crystal; symmetry; system; theory; remark; result; experiment
FeSe2; Pa-3; -; PBEsol; -; volume 15.3 Å³/atom; FeSe2 (Pnnm): volume 16.52 Å³/atom (198 K, diffraction)
orthorhombic SnSiGe2(0 1 0) slab; Fmm2; 9.9 Å layer with hydrogen surface passivation; PBE+D3; -; ionization potential 4.55 eV; -
rhombohedral Ba3Al3SiGe2(10-10) slab; R32; 4.4 Å slab; PBE; doubtful; work function 2.69 eV; -
AuCu2Sn3; Cm; Pb substituting for Sn (site 6 of 6), 16.7% Pb; PBEsol; -; density of states within about 0.4 eV of the Fermi level 0.377 states/eV per atom; -
monoclinic Ir2SbAsS2(0 0 1) slab; P2_1; 5.9 Å slab; PBE; -; ionization potential 4.87 eV; -
Ge3C; R3m; -; PET-OMat-S (machine-learned potential); -; volume 17.6 Å³/atom; -
TiTaC; Imma; -; PBEsol; -; "density of states within about 0.4 eV of the Fermi level 0.625 states/eV per atom; shear modulus (Hill average) 48.41 GPa; Young's modulus (Hill average) 134.3 GPa"; -
Pb2TiSnO6; I4mm; F substituting for O (next to 1 Sn), 8.33% F; PBE; -; "lattice constant a 5.527 Å; lattice constant c 10.13 Å; mean distance from the doped site to its nearest neighbour 2.243 Å; change in volume per atom 3.854 %"; -